First-principles data

[PET-OMAD-S (machine-learned potential)] spinel ZnCo₂S₄, (110)-plane biaxial strain: -1.2%: energy relative to the unstrained cell = 2.683 meV/atom, mean in-plane stress, positive in tension = -2.458 GPa
[PBE+D3(BJ)] HfSnS₂Se₂ [P2/m]: shortest distance from Sn to its first shell of neighbours = 2.592 Å, longest distance from Sn to its first shell of neighbours = 2.738 Å
[Stillinger-Weber (force field)] ordered Hg₀.₅Zn₀.₅Te [R3m], (0001)-plane biaxial strain: +2%: lowest optical phonon at the zone centre (negative if imaginary) = 44.07 cm⁻¹
[PBE] EuSnN₂ [P3m1], under biaxial strain of -3% in the (101̄0) plane, other dimensions fixed: calculated band gap = 0.00 eV
[PBE] Al [Fm-3m], started as fcc: elastic constant C44 = 31.82 GPa [lab value: C44 28.3 GPa (at room temperature, on a single crystal)]
[LDA] r-BN [R3m]: formation energy = -1.76 eV per atom [lab value: formation enthalpy -247.6 kJ/mol (r-BN (rhombohedral), 298 K, derived from measured w-BN to r-BN transformation enthalpy, transformation enthalpy calorimetry)]
[PBE] LiMg2Ag [Fm-3m]: bulk modulus = 46 GPa
[PET-MAD-S 1.6 (machine-learned potential)] Mg4STe3 [P-4m2]: lowest optical phonon at the zone centre (negative if imaginary) = 45.31 cm⁻¹
[rev-vdW-DF2] Sc₄GeTe₇ [P3̄m1]: volume = 29.2 Å³ per atom
[r2SCAN] VCo₂Ge [Fm3̄m], P = 8 GPa: net magnetic moment = 0.75 μB per atom
[PBEsol] S [C2/m]: volume = 16.9 Å³ per atom [lab value: S (Fddd): volume 25.52 Å³/atom (diffraction)]
[MACE-MPA-0 (machine-learned potential)] Sc2GeHfO7 [Cm]: bulk modulus = 126 GPa
[rSCAN] FeCl₂ [C2/m], using the MnCl₂ cell parameters: largest spin moment on one atom = 3.605 μB [lab value: unstrained FeCl2 (CdCl2 type, R-3m): ordered moment 4.5 μB (for Fe, extrapolated to 0 K)]
[PET-OMat-S (machine-learned potential)] LiMgPdHg [F4̄3m] (remark: without LO-TO splitting): highest zone-center phonon frequency = 322 cm⁻¹
[GLLB-SC] Rb₅AgTe₃ [P6̄2m], P = 4 GPa: mean electron effective mass = 0.34 electron masses
[LDA] Mn₂RhGa [P4/mmm]: net magnetic moment = 1.78 μB per atom